Calculated properties

Y$_6$AsPTe$_4$ (P2/m, no. 10), 1 + 1 superlattice | r2SCAN | average volume per atom 27.4 Å^3/atom
A-type neodymium oxide | r2SCAN (remark: doubtful: the cell isn't fully relaxed) | average volume per atom 15.2 Å^3/atom [experimental value: Nd2O3 (P321): volume = 15.35 Å³/atom (diffraction)]
Hf2Al (Cmcm) | PBEsol | average volume per atom 19.5 Å^3/atom
UCuP$_2$ (P4/nmm, no. 129) | PBEsol | average volume per atom 15.9 Å^3/atom
Cu$_2$CrSbTe$_4$ (R-3m, no. 166), 1 + 1 superlattice | SCAN | largest local spin magnetic moment μ$_{spin}$ 3.375 Bohr magnetons
Ca2ZnCdP2 (Cm), 1 + 1 superlattice | HSE06 | calculated VBM–CBM gap 1.42 eV
CoNiCuSn (Amm2, no. 38), 1 + 1 superlattice | r2SCAN (remark: doubtful: it includes the strain energy of another functional's geometry) | formation energy from the elements 0.07 eV/atom
Sr2Fe2As2N (C2/m) | LDA | average volume per atom 17.1 Å^3/atom
CoCuF$_4$ (P-42$_1$m, no. 113), 2 + 2 superlattice | PBEsol | average volume per atom 11.2 Å^3/atom
LaScZr2P4 (P2/m), 1 + 1 superlattice | r2SCAN | density of states within about 0.4 eV of the Fermi energy 0.374 states/eV per atom
Ge$_2$Po$_2$TeS (Pm, no. 6), 1 + 1 superlattice | LDA | calculated VBM–CBM gap 0.00 eV
Y$_4$Ru$_2$Zn$_2$BC (Pmma, no. 51), 2 + 2 superlattice | r²SCAN+SOC | density of states within about 0.4 eV of the Fermi energy 0.433 states/eV per atom
L12 TiIr3 (Pm-3m) | r2SCAN | formation energy from the elements -0.79 eV/atom
LaCN$_2$Br (P2$_1$/m, no. 11) | r2SCAN | average electron effective mass 1.97 m_0
NbMoWAl (P4/mmm, no. 123), 1 + 1 superlattice | mBEEF | calculated VBM–CBM gap 0.00 eV
rock-salt lanthanum nitride | PET-OMat-S (machine-learned potential) | average volume per atom 18.7 Å^3/atom [experimental value: volume = 18.62 Å³/atom (diffraction)]
GaAlSeS, sheet | LDA (remark: doubtful) | EA 3.63 eV
NiMoAs$_2$ (P6$_3$/mmc, no. 194) | optPBE-vdW | formation energy from the elements -0.23 eV/atom
LiTlBr$_4$ (C2/m, no. 12) | LDA | average volume per atom 26.2 Å^3/atom
Cu$_3$Ag$_3$In$_2$ (R-3m, no. 166), 1 + 1 superlattice | PBEsol | density of states within about 0.4 eV of the Fermi energy 0.302 states/eV per atom
Y2SeSF2 (P2/m), 1 + 1 superlattice | HSE06 | average volume per atom 20.3 Å^3/atom
MnFe6Pt (Pmm2) | r2SCAN | density of states within about 0.4 eV of the Fermi energy 0.659 states/eV per atom | spin polarisation of the electronic states near the Fermi level -23.60 % | largest local spin magnetic moment μ$_{spin}$ 3.004 Bohr magnetons
Hf$_2$Zr$_2$CuZnGa$_2$ (R3m, no. 160), 4 + 4 superlattice | SevenNet-0 (machine-learned potential) | average volume per atom 18.1 Å^3/atom
Mo$_3$MnSn$_2$C$_2$ (P3m1, no. 156) | PET-OMat-S (machine-learned potential) | average volume per atom 14.3 Å^3/atom
NiSnSb2 (P3m1) | rSCAN | density of states within about 0.4 eV of the Fermi energy 0.568 states/eV per atom
AlInB4 (Pmmm), 1 + 1 superlattice | PBEsol | bulk modulus B 161 GPa
ordered Ba$_{0.5}$Sr$_{0.5}$C$_2$ (C2/m, no. 12), 2 + 2 superlattice | PBEsol | average volume per atom 20.6 Å^3/atom
ScCuSi (P6$_3$/mmc, no. 194) | r2SCAN | average volume per atom 15.9 Å^3/atom
HfTaTe$_2$Se$_2$ (Cm, no. 8) | r²SCAN+rVV10 | mean Te–neighbor distance (3 nearest neighbors) 2.835 Å
CdHgC2N4 (R-3m), 2 + 2 superlattice | DD-PBE0+SOC | calculated VBM–CBM gap 2.65 eV
TaNbWAl (P4mm), 3 + 3 superlattice | PBEsol | average volume per atom 16.6 Å^3/atom
TaRhAu (I4mm) | PET-OMAD-S (machine-learned potential) | average volume per atom 15.9 Å^3/atom